Ge1 Pt1 Si1 Ti2 (space group #87) was studied in HSE06 (remark: doubtful: it includes the strain energy of another functional's geometry), where its ΔEf equals -0.86 eV/atom.

Au2 Gd1 Pb1 (space group #225) was studied in r²SCAN, where its ΔEf equals -0.62 eV/atom.

Ta2Ag (space group Fmmm) was studied in PBEsol, where its ΔEf equals 0.12 eV/atom.

Ag2 Cu1 Sb1 Te4 (space group #82) was studied in LAK (remark: doubtful: it includes the strain energy of another functional's geometry), where its ΔEf equals -0.11 eV/atom.

Cu1 Hf1 Li1 Sc1 Sn4 (space group #25) was studied in AM05 (remark: doubtful: it includes the strain energy of another functional's geometry), where its ΔEf equals -0.33 eV/atom.

Within r²SCAN, Rb2CaMgAs2 (space group P-4m2) is found to have a ΔEf of -0.92 eV/atom.

N5 Sc4 Y1 (space group #166) was studied in r²SCAN, where its ΔEf equals -2.14 eV/atom.

CoCu3In4 (space group P4/mmm) was studied in PBEsol, where its ΔEf equals 0.11 eV/atom.

n = 2 Ruddlesden–Popper Sr₃Ti₂O₇ was studied in r²SCAN, where its ΔEf equals -3.44 eV/atom.

Cr1 Cu1 Ga2 Hf2 Ir2 (space group #115) was studied in MACE-MPA-0 (machine-learned potential), where its ΔEf equals -0.51 eV/atom.

Within r²SCAN, SnGe2Pb2 (space group Imm2) is found to have a ΔEf of 0.18 eV/atom.

Al1 Cu1 S2 (space group #84) was studied in r²SCAN, where its ΔEf equals -0.83 eV/atom.

Within MS1, Al1 Hf1 S2 (space group #166) is found to have a ΔEf of -0.96 eV/atom.

Within r²SCAN, Ge4 Ir3 (space group #166) is found to have a ΔEf of -0.25 eV/atom.

Within r²SCAN, Ba2 H1 O3 V1 (space group #71) is found to have a ΔEf of -2.41 eV/atom.

Within PBEsol, In1 Sb2 Se1 (space group #2) is found to have a ΔEf of -0.16 eV/atom.

Within r²SCAN, V4Co4SiGe3 (space group P-43m) (remark: doubtful: it includes the strain energy of another functional's geometry) is found to have a ΔEf of -0.42 eV/atom.

Within PBEsol, As1 Bi1 La6 P4 (space group #12) is found to have a ΔEf of -1.44 eV/atom.

Within LAK, Ge2 Ir3 Si1 Ta3 (space group #189) (remark: doubtful: it includes the strain energy of another functional's geometry) is found to have a ΔEf of -0.53 eV/atom.

Br6 Ti1 Zn1 (space group #225) was studied in PBEsol, where its ΔEf equals -0.99 eV/atom.

Within PET-OMat-S (machine-learned potential), Be3HgZn3S7 (space group R3m) is found to have a ΔEf of -0.75 eV/atom.

Within HSE06, Rh1 Ta1 (space group #11) is found to have a ΔEf of -0.64 eV/atom.

AuCN (space group P6mm) was studied in rev-vdW-DF2, where its ΔEf equals 0.36 eV/atom.

Ca4SnGeTe6 (space group C2/m) was studied in PBEsol, where its ΔEf equals -1.13 eV/atom.

In4NPAs2 (space group P3m1) was studied in r²SCAN, where its ΔEf equals -0.15 eV/atom.

Co7 Cu1 (space group #44) was studied in r²SCAN, where its ΔEf equals 0.04 eV/atom.

Within r²SCAN, MgZrPd2 (space group Cmmm) is found to have a ΔEf of -0.67 eV/atom.

Within HSE06, zircon-type LuPO₄ (space group #141) is found to have a ΔEf of -3.21 eV/atom. Experimentally, LuPO4 (I41/amd) has a formation enthalpy of -1956 kJ/mol (powder, 298.15 K, oxide-melt solution calorimetry).

Fe1 Pd4 Pt4 (space group #139) was studied in SOGGA (remark: doubtful: it includes the strain energy of another functional's geometry), where its ΔEf equals -0.10 eV/atom.

Br2 Pd1 Se6 (space group #2) was studied in vdW-DF2, where its ΔEf equals -0.21 eV/atom.

Within PBEsol, In2 Se1 (space group #12) is found to have a ΔEf of -0.28 eV/atom.

As2 Ga3 N1 (space group #119) was studied in PET-OMat-S+D3(BJ) (machine-learned potential), where its ΔEf equals -0.16 eV/atom.